In the lab, P3N3Br6 (Pnma) shows a volume of 26.67 Å³/atom (diffraction). At the r²SCAN+D4 level, P3N3Br6 (#8) shows an atomic volume of 27.1 Å3/atom.

At the r²SCAN+rVV10 level, Na2LaIO6 (#148) shows an atomic volume of 13.7 Å3/atom.

As measured, Cs3Mo2Br9 (P63/mmc) has a volume of 33.06 Å³/atom (diffraction). According to r²SCAN+U+rVV10, Cs3Mo2Br9 (#160) has an atomic volume of 33.5 Å3/atom.

At the PBE level, ThIr2P2 (P3121) shows an atomic volume of 18.7 Å3/atom.